Task: estimate the r2SCAN+rVV10 result for Br6CsCuSe (C2, No. 5).
Answer: volume per atom 34 Å³ per atom

Q: What does r2SCAN+rVV10 give for C6H16Br4CuN2 (P-1)?
A: The volume per atom is 11 Å³ per atom.
Experimentally, it has a volume of 11.95 Å³/atom (293 K, diffraction).